Task: estimate the DFT-PBEsol result for MgZnGa (F-43m).
Answer: volume 19 Å³ per atom

Q: What does DFT (r2SCAN) give for AgAlSe2 (P3m1) (-1% isotropic strain within the (0001) plane)?
A: The volume is 21 Å³ per atom.
Measurements on unstrained AgAlSe2 (I-42d) find a volume of 23.83 Å³/atom (diffraction).

Task: estimate the DFT (r2SCAN) result for Al3B2P3As2 (R3m) (-0.75% isotropic strain within the (0001) plane).
Answer: volume 18 Å³ per atom

Task: estimate the rVV10 result for MnMo3S8 (R-3m).
Answer: volume 19 Å³ per atom

Task: estimate the DFT-PBEsol result for Hf4GaAlN2 (P-6m2).
Answer: volume 15 Å³ per atom

Q: What does r²SCAN+rVV10+SOC give for orthorhombic CsSnBr3 (Pnma)?
A: The volume is 36 Å³ per atom.

Task: estimate the LDA+U result for MgHgZn2S4 (R3m).
Answer: volume 21 Å³ per atom

Q: What does DFT-PBEsol give for Al4P2AsSb (Pmm2) (1.5 GPa)?
A: The volume is 23 Å³ per atom.

Q: What does MACE-MPA-0 (machine-learned potential) give for NiBiIn4 (P4/mmm)?
A: The volume is 26 Å³ per atom.

Task: estimate the DFT-PBEsol result for Sn3SeTe2 (Immm).
Answer: volume 29 Å³ per atom

Q: What does MACE-MPA-0 (machine-learned potential) give for SrLaAgIn (F-43m)?
A: The volume is 30 Å³ per atom.

Q: What does DFT-PBEsol give for RhSi2 (Fm-3m)?
A: The volume is 15 Å³ per atom.

Task: estimate the hybrid DFT (HSE06) result for CaMg2WO6 (R3).
Answer: volume 12 Å³ per atom

Q: What does BEEF-vdW give for HfTiP (P-62m)?
A: The volume is 16 Å³ per atom.

Q: What does MACE-MPA-0 (machine-learned potential) give for Ta4Zr (P-1)?
A: The volume is 19 Å³ per atom.

Q: What does B1WC give for KAuI2 (C2/m)?
A: The volume is 42 Å³ per atom.

Task: estimate the LAK result for ZrVW2 (P4/mmm).
Answer: volume 17 Å³ per atom

Task: estimate the PET-OMAD-S (machine-learned potential) result for SrZrO2Te (P4mm).
Answer: volume 21 Å³ per atom

Q: What does SCAN+rVV10 give for TiMoS2Te2 (P3m1)?
A: The volume is 22 Å³ per atom.

Q: What does BEEF-vdW give for PtSeTe (P-3m1) (-1.5% axial strain in the [1-100] direction)?
A: The volume is 24 Å³ per atom.

Task: estimate the mBEEF result for PdSnF6 (R-3) (+1.5% isotropic strain within the (0001) plane).
Answer: volume 16 Å³ per atom

Q: What does DFT (r2SCAN) give for CoPS (Pmn21)?
A: The volume is 13 Å³ per atom.

Task: estimate the DFT-PBEsol result for PbSe2 (Pa-3).
Answer: volume 30 Å³ per atom

Q: What does PET-OMat-S (machine-learned potential) give for AuInTe4 (C2/m) (-3% biaxial strain in the (001) plane)?
A: The volume is 30 Å³ per atom.